Simulation summary

1. BaNiAl₉ in P6₃/mmc: r2SCAN meta-GGA V/N 18 Å3/atom
2. Hf₂PdZn₃ in Fmmm: r2SCAN meta-GGA V/N 17 Å3/atom
3. Ba₃AgTl₂ in Cmmm: r2SCAN meta-GGA V/N 37 Å3/atom
4. Ba₂BeZrS₅ in Cmc2₁: r²SCAN+rVV10 V/N 24 Å3/atom
5. EuH₂P₂O₇ in C2/c: r2SCAN meta-GGA V/N 13 Å3/atom
6. RhPtZn₄Ge₂ in P-6m2: r2SCAN meta-GGA V/N 16 Å3/atom
7. Lu2WO6 in P212121: r2SCAN meta-GGA V/N 12 Å3/atom; vs observed: Lu2WO6 (P2/c): volume = 11.96 Å³/atom (300 K, diffraction)
8. Pd₇Au in Fm-3m: r2SCAN meta-GGA V/N 15 Å3/atom
9. CrAu₆Al₂ in Fmmm: r2SCAN meta-GGA V/N 16 Å3/atom
10. Cu₄Au₄Ga in I4/mmm: r2SCAN meta-GGA V/N 15 Å3/atom
11. HfMnAu₄ in P4/mmm: r2SCAN meta-GGA V/N 18 Å3/atom
12. TiSiTe₃ in R-3: r²SCAN+rVV10 V/N 29 Å3/atom
13. FeNi₁₄Sb in P4/mmm: r2SCAN meta-GGA V/N 11 Å3/atom
14. CoVS₃ in P2₁/m: r²SCAN+rVV10 V/N 15 Å3/atom
15. LiCu₂O₃ in Pmmn: r2SCAN meta-GGA V/N 10 Å3/atom
16. K2Cd(SeCN)4·2H2O in C2/c: r²SCAN+rVV10 V/N 18 Å3/atom; vs observed: volume = 18.75 Å³/atom (170 K, diffraction)
17. c-Na₃SbS₄: r2SCAN meta-GGA V/N 23 Å3/atom; vs observed: Na3SbS4 (P-421c): volume = 23.39 Å³/atom (diffraction)
18. K3SeBrF6 in P4/mbm: r2SCAN meta-GGA V/N 19 Å3/atom
19. PtCuAl in C2/m: r2SCAN meta-GGA V/N 14 Å3/atom
20. ScCo₆Al₅ in Cmmm: r2SCAN meta-GGA V/N 12 Å3/atom
21. FeCo₅Ga₆ in Immm: r2SCAN meta-GGA V/N 12 Å3/atom
22. Zr₂RhCu in Amm2: r2SCAN meta-GGA V/N 18 Å3/atom
23. Sc3Pd in Pnma: r2SCAN meta-GGA V/N 22 Å3/atom
24. TiIn₃ in I4/mmm: r2SCAN meta-GGA V/N 21 Å3/atom
25. C₁₃H₁₉N₃S₂ in P-1: r²SCAN+rVV10 V/N 9 Å3/atom
26. La₃Ni₃Zn in Cmcm: r2SCAN meta-GGA V/N 21 Å3/atom
27. AgBiS₂ in R-3m: r²SCAN+rVV10 V/N 28 Å3/atom; vs observed: AgBiS2 (P-3m1): volume = 22.79 Å³/atom (diffraction)
28. C₁₉H₁₄N₂ in P-1: r²SCAN+rVV10 V/N 10 Å3/atom
29. TiV₆W in Amm2: r2SCAN meta-GGA V/N 14 Å3/atom
30. Mo₂N in Pmm2: r2SCAN meta-GGA V/N 12 Å3/atom; vs observed: Mo2N (I41/amd): volume = 11.76 Å³/atom (diffraction)
31. Ta2RhB2 in P4/mbm: r2SCAN meta-GGA V/N 12 Å3/atom
32. Y₂AgHg in Fm-3m: r2SCAN meta-GGA V/N 25 Å3/atom